{"formula": "Ge1 Sn1", "sg": "Imm2, No. 44", "case": "+2.25% shear strain between [010] and [100]", "xc": "GFN1-xTB (tight binding)", "lowest zone-center optical phonon frequency (negative if imaginary) [cm⁻¹]": 25.61}
{"formula": "Al1 Co2 Ni1", "sg": "P4/mmm, No. 123", "case": "-3% uniaxial strain along [110], other dimensions held", "xc": "HSE06 hybrid DFT", "lowest zone-center optical phonon frequency (negative if imaginary) [cm⁻¹]": 176.2}
{"formula": "Ge7 Si1 Sn4", "sg": "P3m1, No. 156", "case": "-2% biaxial strain in the (0001) plane", "xc": "DFT (PBEsol)", "remark": "without LO-TO splitting", "highest optical phonon frequency at Γ [cm⁻¹]": 358}
{"formula": "Ag1 As2 Ba2 Li1", "sg": "P-6m2, No. 187", "case": "on the lattice of LiBa2AgP2", "xc": "HSE06 hybrid DFT", "calculated band gap [eV]": 1.0}
{"formula": "CsRbH2Br4", "sg": "I422", "xc": "LAK", "enthalpy of formation [eV/atom]": -1.3}
{"formula": "As4 Mg2 Si1 Sn1", "sg": "I-4, No. 82", "xc": "PBEsol+D3(BJ)", "hole effective mass mh* harmonically averaged over directions [m₀]": 0.260}
{"formula": "Al2 In2 N3 P1", "sg": "Cm, No. 8", "case": "+1% uniaxial strain along [001]", "xc": "DFT (PBEsol)", "energy relative to the unstrained structure [meV atom⁻¹]": 0.722, "uniaxial tensile stress (negative in compression) [GPa]": 1.547}
{"formula": "marcasite-type nickel diantimonide", "xc": "DFT (PBEsol)", "near-Fermi-level density of states (DOS, window half-width ≈ 0.2 eV) [states/eV per atom]": 0.439, "Hill shear modulus [GPa]": 46.79, "aggregate Young's modulus Y (VRH) [GPa]": 121.6, "ν (Hill average)": 0.299, "speed of sound (longitudinal, polycrystalline) [km s⁻¹]": 4.490, "transverse sound velocity vt of the polycrystalline aggregate [km s⁻¹]": 2.403}
{"formula": "Ta2NiIrPt2Zn2", "sg": "C222", "xc": "r2SCAN meta-GGA", "enthalpy of formation [eV/atom]": -0.5}
{"formula": "alpha-quartz SiO2", "sg": "P3221", "case": "at 1.5 GPa", "experimental value": "SiO2 (P3221) at ambient pressure: highest zone-centre phonon = 1157 cm⁻¹ (1.5 K, infrared reflectivity fit)", "xc": "DFT (PBEsol)", "remark": "without LO-TO splitting", "highest optical phonon frequency at Γ [cm⁻¹]": 1133}
{"formula": "H2InBr5", "sg": "P1", "xc": "r²SCAN+D3(BJ)", "me* [m₀]": 0.69}
{"formula": "Cu8 Ru1", "sg": "I4/mmm, No. 139", "xc": "GFN1-xTB (tight binding)", "elastic modulus C44 [GPa]": 36.15, "ν (Hill average)": 0.378, "speed of sound (longitudinal, polycrystalline) [km s⁻¹]": 3.625, "transverse sound velocity vt of the polycrystalline aggregate [km s⁻¹]": 1.607, "θD^el [K]": 224.1}